DFT results

- BaSrTi2O6 (space group P4/mmm), -1.5% biaxial strain in the (001) plane: DFT-PBEsol cell volume per atom 12 Å3/atom
- MnVCS (space group P3m1), +2.4% biaxial strain in the (0001) plane: PET-OMat-S (machine-learned potential) cell volume per atom 12 Å3/atom
- In2GaAlN4 (space group P3m1), P3m1 order with 30% unlike pairs: DFT-PBEsol cell volume per atom 13 Å3/atom
- InGa2As3 (space group Imm2), at 1.5 GPa: DFT (LDA) cell volume per atom 24 Å3/atom
- hcp Fe (space group P6_3/mmc): PET-MAD-S 1.6 (machine-learned potential) cell volume per atom 10 Å3/atom; vs measured: Fe (Im-3m): volume 11.70 Å³/atom (8 K, diffraction)
- Rb2NaVO4 (space group P2_1/m): PBE+U cell volume per atom 19 Å3/atom
- zinc-blende InAs (space group F-43m), +1.2% biaxial strain in the (111) plane: GFN1-xTB (tight binding) cell volume per atom 28 Å3/atom; vs measured: unstrained InAs (F-43m): volume 27.79 Å³/atom (diffraction)
- Ba2SnTi3O9 (space group P4/mmm): DFT-PBEsol cell volume per atom 12 Å3/atom